We ran DFT-HSE06 on Ta3Pd2 (No. 139) and found that its electronic density of states near the Fermi level (within about 0.2 eV) is 0.499 states/eV per atom. When Pd2Si3 (No. 194) is calculated with DFT-PBEsol, the enthalpy of formation is -0.39 eV/atom. We ran DFT-PBEsol on BaAgIn6 (No. 123) and found that its Voigt–Reuss–Hill shear modulus is 20.27 GPa, its Young's modulus E in the Hill approximation is 53.07 GPa, its C11 is 67.96 GPa, its C12 is 30.52 GPa, its C13 is 35.37 GPa and its C33 is 80.71 GPa. When AgAlO2 (No. 33) is calculated with DFT-r2SCAN (remark: without LO-TO splitting), the top zone-centre optical mode is 871 1/cm. Measurements on AgAlO2 (3-layer polytype, R-3m) find a highest zone-centre phonon of 711 cm⁻¹ (powder, Raman).